First-principles data

Calculations on orthorhombic CrCS (Pmn2₁) with r2SCAN yield a density of states within about 0.4 eV of the Fermi level of 0.583 states/eV per atom. Calculations on a neutral Sb-on-Cr antisite defect in CuAl2-type CrSb₂ (24-atom cell) with PBEsol yield a density of states within about 0.4 eV of the Fermi level of 0.678 states/eV per atom, a spin polarisation near the Fermi level of 15.88 %, a net spin moment of the cell of 11.98 μB and a largest spin moment on one atom of 2.216 μB. Calculations on a B dopant on a N site (next to 1 Hf and 5 Ti) in tetragonal TiHfCN (P4mm) (1 in 8) with r2SCAN yield a density of states within about 0.4 eV of the Fermi level of 0.222 states/eV per atom. Calculations on a Li dopant on an Au site in monoclinic intermetallic NiCu₂Au (P2/m) (12.5% Li) with r2SCAN yield a density of states within about 0.4 eV of the Fermi level of 0.587 states/eV per atom. With MS2, we obtain for monoclinic Ba₂BiPbO₆ (barium bismuth lead oxide) (C2/m) a density of states within about 0.4 eV of the Fermi level of 0.088 states/eV per atom. Calculations on monoclinic ordered Hf₀.₈₇₅Zr₀.₁₂₅C (C2/m) with PBEsol yield a density of states within about 0.4 eV of the Fermi level of 0.145 states/eV per atom. With r2SCAN, we obtain for a neutral vacant Nb site in cubic NbGe₃ (niobium germanide) (Pm-3n) (32-atom cell) a density of states within about 0.4 eV of the Fermi level of 0.786 states/eV per atom. Calculations on cubic Ir₄C (iridium carbide) (Pm-3m) with PBE yield a density of states within about 0.4 eV of the Fermi level of 1.206 states/eV per atom. With optB88-vdW, we obtain for monoclinic ordered W₀.₅Mo₀.₅Te₂ (P2₁/m) a density of states within about 0.4 eV of the Fermi level of 0.316 states/eV per atom. With r2SCAN, we obtain for a neutral Pt interstitial in PtGe2 (Pnnm) (24-atom cell) a density of states within about 0.4 eV of the Fermi level of 0.285 states/eV per atom. Calculations on a Hf dopant on a Zr site in hexagonal ZrTaN₂ (zirconium tantalum nitride) (P-6m2) (1 in 9) with PBE yield a density of states within about 0.4 eV of the Fermi level of 0.355 states/eV per atom. Calculations on tetragonal intermetallic Be₃MnCoZn₃ (P-4m2) with vdW-DF-cx yield a density of states within about 0.4 eV of the Fermi level of 0.484 states/eV per atom, a spin polarisation near the Fermi level of 3.37 % and a largest spin moment on one atom of 1.842 μB. With LDA, we obtain for monoclinic Zr₂CN (C2/m) a density of states within about 0.4 eV of the Fermi level of 0.288 states/eV per atom. With rSCAN, we obtain for Ni (Fm-3m) a density of states within about 0.4 eV of the Fermi level of 1.217 states/eV per atom, a spin polarisation near the Fermi level of -77.12 % and a largest spin moment on one atom of 0.711 μB. In the lab, Ni (Fm-3m) shows an ordered moment of 0.62 μB (for Ni, neutron scattering). Calculations on Cs4Os8O23N (C2) with r2SCAN+SOC yield a density of states within about 0.4 eV of the Fermi level of 0.502 states/eV per atom. With PBE, we obtain for a Br dopant on a S site (next to 6 Zr) in hexagonal ZrWCS (P-6m2) (1 in 8) a density of states within about 0.4 eV of the Fermi level of 0.429 states/eV per atom. With optB88-vdW, we obtain for hexagonal Hf₃P₂S₃ (P-62m) a density of states within about 0.4 eV of the Fermi level of 0.184 states/eV per atom. Calculations on the (100) surface of PtNiGe2 (Pmn21) (3.6 Å film) with PBEsol yield a density of states within about 0.4 eV of the Fermi level of 0.479 states/eV per atom. With r2SCAN+SOC, we obtain for a Mo dopant on a W site (next to 1 Ge and 9 Si) in orthorhombic W₃GeSi₅ (Fmm2) (1 in 9) a density of states within about 0.4 eV of the Fermi level of 0.114 states/eV per atom. With LDA, we obtain for a neutral vacant Ta site (site 2 of 2) in orthorhombic Ta₂WReS₈ (tantalum tungsten rhenium sulfide) (Pmm2) (24-atom cell) a density of states within about 0.4 eV of the Fermi level of 0.539 states/eV per atom. Calculations on Pt2STeSe2 (P3m1) with PBE+D3(BJ) yield a density of states within about 0.4 eV of the Fermi level of 0.312 states/eV per atom and an energy of mixing from Pt2SSe3 and Pt2STe3 in the P3m1 structure of 21.64 meV/atom. With r2SCAN, we obtain for a Zn dopant on a B site in rhombohedral AlBSb₂ (R3m) (1 in 7) a density of states within about 0.4 eV of the Fermi level of 0.144 states/eV per atom. Calculations on orthorhombic intermetallic NiCu₂ (Fmmm) with PBEsol yield a density of states within about 0.4 eV of the Fermi level of 0.731 states/eV per atom. Calculations on monoclinic Hf₅ZrN₆ (hafnium zirconium nitride) (C2/m) with PBEsol yield a density of states within about 0.4 eV of the Fermi level of 0.308 states/eV per atom.